We ran DFT-HSE06 on ferroelectric LiTaO3 [R3c] (+4.5% biaxial strain in the (0001) plane, other dimensions held) and found that its theoretical electronic band gap is 5.09 eV. In the lab, unstrained LiTaO3 (R3c) shows a band gap of 4.8 eV (powder, UV-vis diffuse reflectance).

When Ti₄TaV₃Mn₂ [Amm2, No. 38] is calculated with HSE03+SOC, the theoretical electronic band gap is 0.00 eV.